We ran DFT (r2SCAN) on cubic W7Zr in #229 and found that its bulk modulus B0 is 281 GPa.
When triclinic Ta4Li3O12 in #1 is calculated with DFT (r2SCAN) (remark: the magnetic order is undecided), the net magnetic moment μ is 0.05 μ_B/atom.
When kesterite ZnCu2SiTe4 is calculated with HSE06+D3, the E_f is -0.23 eV per atom.
When tetragonal AgYF4 (001) in #123 is calculated with DFT (r2SCAN), the γ_surf is 0.60 J/m2.
When orthorhombic LuLaO3 in #62 is calculated with DFT (r2SCAN) (remark: without LO-TO splitting), the ω_max(Γ) is 623 cm-1.
We ran hybrid DFT (HSE06) on ferroelectric perovskite TiCdO3 in #33 and found that its average volume per atom is 11.0 Å³/atom. As measured, it has a volume of 11.03 Å³/atom (diffraction).
We ran DFT (r2SCAN) on cubic In2Sc6N in #225 and found that its bulk modulus B0 is 81 GPa.
We ran r²SCAN+rVV10 on hexagonal CuLa3SiSe7 in #173 and found that its average volume per atom is 25.3 Å³/atom.
When rhombohedral MoBi6O12 (10-10) in #148 is calculated with DFT (r2SCAN), the γ_surf is 0.29 J/m2.
We ran DFT (r2SCAN) on cubic SnRhTa in #216 (temperature: 600, carriers: holes, doping: 19) and found that its hole drift mobility along the second-best axis at T = 600 K from AMSET is 16 cm² V⁻¹ s⁻¹, its Fröhlich scattering fraction for holes in the impurity-free crystal at 600 K is 83 %, its hole POP scattering rate at 600 K (undoped crystal) is 79.4 per ps, its AMSET carrier mobility at a p-type doping level of 10¹⁹ cm⁻³ and T = 600 K is 14 cm² V⁻¹ s⁻¹, its AMSET electrical conductivity at 600 K for a hole concentration of 10¹⁹ cm⁻³ is 23 S/cm and its (S²σ)_max for hole doping along the highest-PF axis (AMSET, T = 600 K) is 107.0 μW/(cm K²).
We ran r²SCAN, from the optical spectrum on Ho4NiGa12 in Im-3m and found that its plasma frequency of the Drude term is 3.50 eV.
We ran an optimally tuned hybrid (PBE-based, with a spin-orbit correction) on tetragonal ordered Cd0.5Zn0.5SiP2 in #82 and found that its calculated difference between the minimum direct gap and the fundamental gap with the optimally tuned hybrid functional is 0.00 eV.
We ran DFT (r2SCAN) on orthorhombic PdRhB (311) in #43 and found that its γ_surf is 2.02 J/m2.
When orthorhombic Co4ThPr (012) in #47 is calculated with DFT (r2SCAN), the work function Φ is 3.53 eV.
When tetragonal Sc2MgS3 in #139 is calculated with DFT (r2SCAN), the crystallographic density Dx is 3.29 g/cm³, the formation energy ΔEcp relative to the most competing phases is 37 meV atom⁻¹, the cohesion energy is 5.04 eV per atom and the density of states at the Fermi level is 0.33 per eV per atom.
We ran Boltzmann equation in the hybrid HSE06 on orthorhombic NaGe2N3 in #36 and found that its HSE06 coherence fraction κC/(κP + κC) at 300 K is 0.90 %, its κL anisotropy (max/min) at 300 K from the HSE06 phonon BTE is 1.27, its lowest principal lattice thermal conductivity (LTC) at 300 K from an HSE06 phonon BTE calculation is 26.87 W/m-K, its average frequency-normalised phonon broadening at 300 K at the HSE06 level is 0.7 % and its direction-averaged lattice thermal conductivity κ_lat at 300 K from the HSE06 phonon BTE is 31.51 W/m-K.